Calculations on MnSe2 [Pa-3] (spins ferromagnetic) with SCAN yield a theoretical band gap of 0.00 eV.
With DFT-LDA, we obtain for Rb4SeS4 [P-43m] a hole mass (harmonic mean over directions) of 6.748 m_e.
Calculations on Au<sub>3</sub>TaS<sub>2</sub>Te<sub>2</sub> [Cmm2, orthorhombic] (under biaxial strain of -0.8% in the (010) plane) with MACE-MPA-0 (machine-learned potential) yield an energy relative to the unstrained cell of 0.428 meV/atom and a mean in-plane stress, positive in tension of -0.309 GPa.
With DFT (PBEsol), we obtain for Bi<sub>2</sub>TaSbO<sub>8</sub> [Cm, monoclinic] (under biaxial strain of -0.75% in the (010) plane) (remark: doubtful) a hole mass (harmonic mean over directions) of 1.620 m_e.
Calculations on SnSi<sub>5</sub> [Imm2, orthorhombic] (under 0.5 GPa) with DFT (PBEsol) yield a longest distance from Sn to its first shell of neighbours of 2.585 Å and a change in volume of -0.599 %.
Calculations on TaNb2Ni9 [P63mc] with DFT (PBE) yield a lattice constant a of 4.716 Å and a lattice constant c of 15.52 Å.
With DFT (PBE), we obtain for ilmenite-type LiNbO3 [R-3] (remark: doubtful: it includes the strain energy of another functional's geometry) a formation energy of -2.57 eV/atom. When LiNbO3 (hexagonal, R3c) is measured, the formation enthalpy is -1365.2 kJ/mol (298 K).
With DFT (PBEsol), we obtain for tantalum pentoxide [Pmmn, orthorhombic] (under biaxial strain of -2.4% in the (001) plane) a longest distance from Ta to its first shell of neighbours of 2.152 Å and a strain normal to the (001) plane of 1.641 %.
Calculations on InB3P4 [P-43m] with MACE-MPA-0 (machine-learned potential) yield a shear modulus (Hill average) of 42.92 GPa, a Young's modulus (Hill average) of 114.2 GPa, an elastic constant C11 of 150.6 GPa, an elastic constant C12 of 92.76 GPa, an elastic constant C44 of 55.92 GPa and a Poisson's ratio (Hill average) of 0.330.
Calculations on 1T-tin diselenide [P-3m1, trigonal] (under biaxial strain of -1.5% in the (0001) plane) with rev-vdW-DF2 yield a theoretical smallest direct gap of 0.777 eV. When unstrained SnSe2 (P-3m1) is measured, the smallest direct gap is 1.62 eV (optical measurement).
Calculations on SrRuO3 [I4/mcm] (-3% biaxial strain in the (001) plane, other dimensions held) with DFT (PBEsol) yield a magnetic moment of 0.28 μB/atom. In the lab, unstrained SrRuO3 (orthorhombic perovskite, Pnma) shows a saturation moment per atom of 0.28 μB.
Calculations on AuHg3 [P63/mmc] with PBE+D3(BJ) yield a theoretical band gap of 0.00 eV.
With EAM (force field), we obtain for Co2Cu3 [R-3m] (-1.5% biaxial strain in the (0001) plane) a volume of 11.3 Å³/atom.
With MACE-MPA-0 (machine-learned potential), we obtain for PtCoNiSi6 [I4mm] (remark: without LO-TO splitting) a highest zone-center phonon of 346 cm-1.
Calculations on TiMoH [Amm2, orthorhombic] (under biaxial strain of -2.4% in the (001) plane) with DFT (PBEsol) yield a volume of 11.0 Å³/atom.
With SevenNet-0 (machine-learned potential), we obtain for RbLuPI [R3m] (at 4 GPa) a volume of 29.6 Å³/atom.
Calculations on CdZn<sub>4</sub>S<sub>4</sub>Se [R3m, rhombohedral] (under biaxial strain of +0.75% in the (0001) plane) with PET-MAD-S 1.6 (machine-learned potential) yield an energy relative to the unstrained cell of 0.984 meV/atom and a mean in-plane stress, positive in tension of 0.960 GPa.
With PET-OMat-S (machine-learned potential), we obtain for Mg3Se2S [Cmc21] a volume of 25.6 Å³/atom.
With optB88-vdW, we obtain for Mo<sub>3</sub>NbS<sub>5</sub>Se<sub>3</sub> [P3m1, trigonal] a formation energy of -0.94 eV/atom.
Calculations on WMoS3Te [P3m1] with PBE+D3(BJ) yield a theoretical band gap of 0.51 eV.
Calculations on a 2D sheet of WSSe with DFT (PBEsol) yield a hole mass (harmonic mean over directions) of 0.432 m_e.
Calculations on Ga<sub>5</sub>AlP<sub>5</sub>As [Cm, monoclinic] (under biaxial strain of -1% in the (001) plane) with HSE06@PBE yield a theoretical band gap of 1.19 eV.
With r2SCAN meta-GGA, we obtain for Sc2TaVO8 [I-4] a lattice constant a of 4.935 Å, a lattice constant c of 10.53 Å, a density of 5.823 g/cm³, a mean distance to the nearest neighbour of 1.868 Å, a shortest distance from O to its first shell of neighbours of 1.729 Å and a longest distance from O to its first shell of neighbours of 2.213 Å.
Calculations on NaNbN2 [R-3m] (+3% biaxial strain in the (0001) plane) with PET-MAD-S 1.6 (machine-learned potential) yield an energy relative to the unstrained cell of 29.15 meV/atom and a mean in-plane stress, positive in tension of 12.56 GPa.
Calculations on Si<sub>3</sub>GeO<sub>8</sub> [C2/m, monoclinic] with HSE06@PBE yield a theoretical smallest direct gap of 5.542 eV.
Calculations on WZ gallium arsenide (uniaxial [11-20] strain of +3.6%) with DFT (PBE) yield a lattice constant a of 4.070 Å, a lattice constant c of 6.671 Å, a density of 4.908 g/cm³, a mean distance to the nearest neighbour of 2.496 Å, a shortest distance from Ga to its first shell of neighbours of 2.496 Å and a longest distance from Ga to its first shell of neighbours of 2.528 Å. In the lab, unstrained GaAs (P63mc) shows a = 3.989, c = 6.564 Å (powder). In the lab, unstrained GaAs (cubic, F-43m) shows a density of 5.32 g/cm³ (298 K).
Calculations on boron phosphide [R-3m, rhombohedral] with DFT (PBEsol) yield a bulk modulus of 163 GPa. When BP (F-43m) is measured, the bulk modulus is 169 GPa.
With r2SCAN meta-GGA, we obtain for LiCo<sub>2</sub>C<sub>2</sub>O<sub>7</sub> [Cc, monoclinic] a largest spin moment on one atom of 2.860 μB.
Calculations on trigonal Mo₃ReS₄Se₄ [P3m1, trigonal] with PBE+D3(BJ) yield a volume of 18.3 Å³/atom.
Calculations on geikielite (magnesium titanate) [R-3, rhombohedral] (under 5 GPa) with rigid-ion Morse (force field) yield a lowest optical phonon at the zone centre (negative if imaginary) of 230.2 cm⁻¹.
With PET-OMat-S (machine-learned potential), we obtain for YScN<sub>2</sub> [C2/m, monoclinic] a lowest optical phonon at the zone centre (negative if imaginary) of 106.9 cm⁻¹.
Calculations on hafnium silicate [F-43m, cubic] with DFT (PBE) yield a formation energy of -3.03 eV/atom. Measurements on HfSiO4 (hafnon (zircon structure), I41/amd) find a formation enthalpy of -2050.6 kJ/mol (298 K, drop solution calorimetry).